Computed values

SevenNet-0 (machine-learned potential) gives KY3S3TeSe (P-6) (remark: without LO-TO splitting) an ω_max(Γ) of 285 cm⁻¹.
PBE gives YLuO3 (P3m1) (+3.6% biaxial strain in the (0001) plane) (remark: without LO-TO splitting) an ω_max(Γ) of 492 cm⁻¹.
PBE+U gives CuCoF3 (R-3c) a unit-cell parameter a of 5.473 Å and a lattice constant c of 13.99 Å.
When HgGa2Se4 (I-4) is measured, a = 5.7 Å and the density is 6.18 g/cm³ (defect chalcopyrite). PBEsol predicts that defect chalcopyrite HgGa2Se4 (I-4, tetragonal) has a unit-cell parameter a of 5.728 Å, a lattice constant c of 10.81 Å, a mass density of 6.140 g/cm³ and a mean NN distance of 2.457 Å.
PET-OMat-S (machine-learned potential) predicts that tetragonal Tb-Co-Ga compound TbCoGa5 (P4/mmm, tetragonal) ((100) biaxial strain, ε = +3.6%) has a ΔE vs. the undeformed cell of 23.59 meV atom⁻¹ and a mean in-plane stress σ∥ (positive = tensile) of 5.456 GPa.
PBE predicts that tetragonal Rb3Na2Br5 (rubidium sodium bromide) (I4/mmm, tetragonal) (using the K3Na2Br5 cell parameters) has a mean NN distance of 3.137 Å and a mean bond length between the Rb site and its 6 nearest neighbours of 3.279 Å.
LDA gives cubic YPd3B (yttrium palladium boride) (Pm-3m, cubic) an atomic volume of 15.1 Å³ per atom.
PET-OMat-S (machine-learned potential) gives hexagonal Ni8SiGe3 (P-6m2, hexagonal) (pressure: 12 GPa) an atomic volume of 11.0 Å³ per atom.
PBE gives ilmenite-type LiTaO3 (shear strain of +5.4% between the [11-20] and [0001] directions) a ΔE vs. the undeformed cell of 1.563 meV atom⁻¹ and a shear stress τ of 0.830 GPa.
PBEsol predicts that PbZnTe2 (R-3m) (at 1 GPa) has an atomic volume of 26.9 Å³ per atom.
As measured, unstrained HfN (Fm-3m) has a volume of 11.53 Å³/atom (diffraction). MACE-MPA-0 (machine-learned potential) gives B1 HfN ((001) biaxial strain, ε = -3%) an atomic volume of 11.2 Å³ per atom.
LDA predicts that orthorhombic Ni-Cd-Pb compound NiCdPb8 (C222, orthorhombic) has a mean density of states in a window of roughly ±0.2 eV centred on EF of 0.533 states/eV per atom.
LDA gives a 2D slab of PbI2 (lead iodide) a CBM effective mass of 0.24 m₀.
PBE gives tetragonal PbZrO3 (lead zirconium oxide) (P4mm, tetragonal) a computed direct gap Eg,dir of 2.687 eV.
r2SCAN gives cubic Ti3NbN4 (titanium niobium nitride) (Pm-3m, cubic) a mean density of states in a window of roughly ±0.2 eV centred on EF of 0.423 states/eV per atom.
HSE06@PBE gives tetragonal GeSi5N8 (I-4, tetragonal) ((110) biaxial strain, ε = -2%) a computed direct gap Eg,dir of 5.400 eV.
PBE gives trigonal Cd2SSe (P3m1, trigonal) an E_f of -0.63 eV/atom.
r2SCAN+D3(BJ) predicts that monoclinic TaNb2VO10 (tantalum niobium vanadium oxide) (Pm, monoclinic) has a unit-cell parameter a of 6.566 Å, a unit cell dimension b of 3.749 Å, a lattice constant c of 6.752 Å, a mass density of 5.772 g/cm³, a mean NN distance of 1.817 Å and a cell angle beta (conventional cell) of 90.30 °.
r2SCAN predicts that cubic Mg4SnSiO8 (F-43m, cubic) ((001) biaxial strain, ε = -1.5%) has a CBM effective mass of 0.35 m₀.
Experimentally, SrZn2 (Imma) has a volume of 24.28 Å³/atom (diffraction). PET-MAD-S 1.6 (machine-learned potential) gives cubic Sr-Zn compound SrZn2 (Fd-3m, cubic) an atomic volume of 22.5 Å³ per atom.
PET-OMat-S (machine-learned potential) gives tetragonal LiScCoH5 (lithium scandium cobalt hydride) (P4/nmm, tetragonal) (remark: without LO-TO splitting) an ω_max(Γ) of 1777 cm⁻¹.
PBEsol predicts that a 2D slab of Ti3SnS8 (titanium tin sulfide) has an E_vac − EF of 6.02 eV.
PBEsol gives trigonal BaCa2F6 (barium calcium fluoride) (P-3m1, trigonal) ((0001) biaxial strain, ε = -1.6%) a strain along the (0001) plane normal of 1.482 %.
PET-OMat-S (machine-learned potential) gives Sr2ZrTiO6 (Pmm2) (at 4 GPa) an atomic volume of 13.2 Å³ per atom.